intermetallic YbAu<sub>2</sub> (Fd-3m, #227) | HSE | density of states within about 0.2 eV of the Fermi energy 0.493 states/eV per atom
CsCrS2O8 (P-3) | GGA-PBEsol | G<sub>H</sub> 24.61 GPa | Hill-averaged Young's modulus 58.47 GPa | elastic stiffness c11 79.29 GPa | elastic stiffness c12 9.20 GPa | elastic stiffness c13 19.33 GPa | elastic stiffness c33 37.88 GPa
C<sub>16</sub>H<sub>12</sub>N<sub>8</sub>S<sub>2</sub> (P-1, #2) | DFT-LDA (remark: doubtful: it includes the strain energy of another functional's geometry) | formation enthalpy 0.0 eV atom⁻¹
PSb<sub>3</sub>Y<sub>4</sub> (Cmmm, #65) | SCAN+rVV10 (remark: doubtful: it includes the strain energy of another functional's geometry) | formation enthalpy -1.4 eV atom⁻¹
BiGeScTe<sub>4</sub>, 2D sheet | HSEsol (remark: doubtful) | ionization energy 6.2 eV
intermetallic CoPt<sub>2</sub>Pd (P4/mmm, #123), lattice fixed to that of CoPt<sub>2</sub>Ni | WC | net magnetization 0.7 μB/atom
scandium indium tantalum oxide ScInTa<sub>2</sub>O<sub>8</sub> (P2, #3) | r²SCAN | volume per atom 12 Å^3/atom
Al<sub>3</sub>As<sub>2</sub>P (I-4m2, #119) | GGA-PBEsol | bulk elastic modulus 77 GPa
C<sub>5</sub>H<sub>3</sub>I<sub>2</sub>N (Fmm2, #42) | PET-OMat-S+D3(BJ) (machine-learned potential) | volume per atom 16 Å^3/atom; vs expt.: volume 16.30 Å³/atom (148 K, diffraction)
ClHoS (Pmmn, #59), at 8 GPa | rev-vdW-DF2+SOC | net magnetization 1.3 μB/atom
Ti2Cu3 (P4/nmm), +3.6% biaxial strain in the (001) plane | r2SCAN+D3(BJ) | net magnetization 0.1 μB/atom
lithium selenide LiSe<sub>8</sub> (Cm, #8) | LAK | theoretical E<sub>g</sub> 0.0 eV
barium molybdenum vanadium oxide BaMoV<sub>2</sub>O<sub>8</sub> (P-3m1, #164) | r²SCAN | volume per atom 16 Å^3/atom
intermetallic Rh<sub>3</sub>Co<sub>2</sub> (Cmmm, #65) | PBEsol+DMFT | largest paramagnetic-state d-shell local moment at long times 0.885 μB | maximum equal-time d-shell moment 1.691 μB | quasiparticle mass enhancement 1.885
sodium scandium bismuth oxide NaScBi<sub>2</sub>O<sub>6</sub> (R3, #146) | r²SCAN | theoretical minimum direct energy gap 1.077 eV
Hf<sub>6</sub>NO (R-3, #148) | HSE | volume per atom 17 Å^3/atom